Computed values

(100) FeSbSe surface (P2₁/c), d_slab = 11.3 Å by HISS -> ionization energy 5.46 eV
(010) CaH₂F₄ surface (Fddd), d_slab = 12.6 Å by DFT-HSE06 -> ionization energy 10.26 eV
(010) Pb₃CdSeTe₃ surface (Cm), d_slab = 11.0 Å by HISS -> ionization energy 5.07 eV
(100) Ca₂SnO₄ surface (Pbam), d_slab = 5.7 Å by optB88-vdW -> ionization energy 5.21 eV
(001) NaScGe₂O₆ surface (C2/c), d_slab = 5.3 Å by DFT-HSE06 -> ionization energy 7.08 eV
SnSSe, neutral Sn vacancy (next to 4 S and 2 Se) in a sheet, 24-atom cell by DFT-HSE06 -> ionization energy 6.15 eV
(11-20) Ga₂AlBAs₄ surface (R3m), d_slab = 7.7 Å by DFT-PBEsol -> ionization energy 5.11 eV
InGaSb2 (Pmn21), (110) surface, 8.7 Å film by HLE17 -> ionization energy 5.59 eV
(0001) Ag₃Te surface (P6₃/mmc), d_slab = 4.7 Å by DFT-HSE06 -> ionization energy 4.24 eV
chlorargyrite (AgCl), (001) surface plane, d_slab = 13.6 Å by DFT-PBEsol -> ionization energy 5.30 eV; vs measured: AgCl (Fm-3m): ionisation energy 6 eV (photoemission threshold)
(110) Cs₂KRhCl₆ surface (Fm-3m), d_slab = 14.9 Å by HISS+SOC -> ionization energy 7.25 eV
(001) Pb₂SO₄F₂ surface (C2/c), d_slab = 16.4 Å by DFT-HSE06 -> ionization energy 6.57 eV
(001) Sr₂SiO₄ surface (Fddd), d_slab = 9.7 Å by DFT-r2SCAN -> ionization energy 5.98 eV
B4PAs2Sb (R3m), (11-20) surface, 8.5 Å film by DFT-HSE06 -> ionization energy 5.43 eV
(111) antifluorite Mg₂C surface, d_slab = 15.7 Å by DFT-HSE06 -> ionization energy 3.25 eV
(001) MgY₂F₈ surface (C2/m), d_slab = 4.3 Å by WC -> ionization energy 9.23 eV
CaSnO3 (Cmcm), (110) surface, 6.0 Å film by DFT-r2SCAN -> ionization energy 5.31 eV; vs measured: CaSnO3 (Pnma): ionisation energy 8.207 eV (film, 17 nm, in situ UPS)
(100) In₂Ga₂BAs₅ surface (I-4m2), d_slab = 4.0 Å by DFT-r2SCAN -> ionization energy 4.89 eV
(101) NaTlO₂ surface (I4₁/amd), d_slab = 4.3 Å by DFT-HSE06 -> ionization energy 5.46 eV
BiScTe₃ (R3m), sheet, thickness 1 layer by rev-vdW-DF2 (remark: doubtful) -> ionization energy 5.38 eV
TiP₂S₆ (R3), sheet, thickness 1 layer by DFT (LDA) -> ionization energy 6.36 eV
(10-11) In₂Te₃ surface (R-3c), d_slab = 6.1 Å by vdW-DF -> ionization energy 5.19 eV
Cd4AsSe2I (I-42m), (100) surface, 15.6 Å film by DFT-PBEsol -> ionization energy 5.02 eV
(001) HgSe surface (Pmmn), d_slab = 6.4 Å by DFT-PBEsol -> ionization energy 4.80 eV; vs measured: HgSe (F-43m): ionisation energy 5.8 eV (photoelectric threshold)
(11-20) ordered Ba₀.₅Sr₀.₅Te surface (R3m), d_slab = 11.7 Å by DFT-HSE06 -> ionization energy 4.56 eV
NiCl₂ (P6₃mc), sheet, 3-layer slab by HISS -> ionization energy 8.79 eV
(101) CsAlTe₂ surface (I4/mcm), d_slab = 13.9 Å by DFT-r2SCAN -> ionization energy 4.76 eV
(100) ordered InP₀.₂₅As₀.₇₅ surface (Pmn2₁), d_slab = 10.7 Å by DFT-HSE06 -> ionization energy 5.33 eV
(100) BeZnSn₂As₄ surface (I-4), d_slab = 14.3 Å by DFT-PBEsol -> ionization energy 4.91 eV
HfSn₂Se₆ (P-31m), sheet, thickness 1 layer by rev-vdW-DF2 -> ionization energy 6.23 eV
(010) ordered AlP₀.₂₅As₀.₂₅Sb₀.₅ surface (Cm), d_slab = 10.4 Å by DFT-r2SCAN -> ionization energy 5.38 eV
Bi₂Sb₄S₃Te₆ (Cm), sheet, thickness 1 layer by HSE06+D3 -> ionization energy 5.38 eV